Simulation summary

When La7Ni16 (space group I-42m, no. 121) is calculated with PBEsol, the atomic volume is 16.0 Å³ per atom. Measurements on La7Ni16 (I-42m) find a volume of 17.06 Å³/atom (diffraction).
We ran r2SCAN+rVV10 on Rb2AgSbTe4 (space group Fddd) and found that its atomic volume is 37.1 Å³ per atom.
We ran PBEsol on Y2Si2O7 (space group C2) and found that its atomic volume is 12.3 Å³ per atom. Measurements on Y2Si2O7 (C2/m) find a volume of 12.92 Å³/atom (280 K, diffraction).
When scheelite-type lanthanum orthoarsenate is calculated with r²SCAN, the atomic volume is 13.3 Å³ per atom.
When Cs3BiSe3 (space group P213, no. 198) is calculated with r2SCAN+rVV10, the atomic volume is 41.8 Å³ per atom.
When Sc6SiSe5 (space group C2/m, no. 12) is calculated with r²SCAN, the atomic volume is 20.5 Å³ per atom.
When Ruddlesden–Popper Ba3Sn2O7 is calculated with r²SCAN, the atomic volume is 15.5 Å³ per atom.
When La3Y2Hf5N10 (space group R-3m, no. 166) is calculated with r²SCAN, the atomic volume is 13.8 Å³ per atom.
We ran r²SCAN on TiNiB3 (space group Cmcm, no. 63) and found that its atomic volume is 8.3 Å³ per atom.
When Li31MnO8SCl15 (space group P4mm, no. 99) is calculated with r²SCAN, the atomic volume is 13.3 Å³ per atom.
When OsRh31Ge16 (space group Pm, no. 6) is calculated with r²SCAN, the atomic volume is 14.0 Å³ per atom.
When Zn8(SeO5)(SeO4)7 (space group P1, no. 1) is calculated with HSE06, the atomic volume is 17.6 Å³ per atom.
We ran r2SCAN+rVV10 on SbS (space group P21/c, no. 14) and found that its atomic volume is 29.0 Å³ per atom.
We ran r²SCAN on KMo2O4 (space group C2/c, no. 15) and found that its atomic volume is 13.5 Å³ per atom.
We ran r²SCAN on MnO2 (manganese(IV) oxide) (space group Pbca, no. 61) and found that its atomic volume is 9.6 Å³ per atom. In experiments on MnO2 (P42/mnm), the volume is 9.26 Å³/atom (diffraction).
When Ga2MoO6 (space group P42/mnm, no. 136) is calculated with r²SCAN, the atomic volume is 10.3 Å³ per atom.
We ran r²SCAN on Mg2Pd2Al (space group I4/mmm, no. 139) and found that its atomic volume is 16.4 Å³ per atom.
We ran r²SCAN on YZr2NbSnC3 (space group P63mc, no. 186) and found that its atomic volume is 15.7 Å³ per atom.
When L10 PdZn is calculated with r²SCAN, the atomic volume is 13.9 Å³ per atom. In the lab, PdZn (P4/mmm) shows a volume of 14.06 Å³/atom (diffraction).
When Cs4SnS4 (space group P-43n, no. 218) is calculated with r2SCAN+rVV10, the atomic volume is 37.8 Å³ per atom.
We ran r²SCAN on BeZnAl2As2Te2 (space group P-421m, no. 113) and found that its atomic volume is 24.2 Å³ per atom.
We ran r²SCAN on Ni2CuZn2Bi (space group P4/nmm, no. 129) and found that its atomic volume is 15.5 Å³ per atom.
We ran r²SCAN on Sr23Si8XeO40 (space group P4, no. 75) and found that its atomic volume is 14.4 Å³ per atom.
We ran r²SCAN on NaSr4GeSe4 (space group P-4, no. 81) (spin-unpolarized) and found that its atomic volume is 30.1 Å³ per atom.